In4Sn2Bi [I4/mmm]; r²SCAN, from the Fermi surface; average Drude plasma frequency 7.45 eV
MgCN2 [I-42d]; r²SCAN+rVV10; magnetic moment per atom 0.00 μB per atom
SrCaOs6Pt2Sb24 [R-3], (11-20) surface; r2SCAN (remark: may be polar); specific surface energy 1.12 J/m2
Li4Bi3 [Pmmm]; vdW-DF3-opt2; volume 22.5 A^3/atom
9R diamond (C) [R-3m]; r2SCAN; volume 5.7 A^3/atom [measured: C (Fd-3m): volume 5.67 Å³/atom (293 K, diffraction)]
Sc4AsSe4 [I4/m]; r2SCAN; volume 22.5 A^3/atom
Ca2Ti3O8 [C2/m]; r²SCAN+rVV10; volume 12.2 A^3/atom
LiGdSiO4 [I-4]; HSE06; volume 11.2 A^3/atom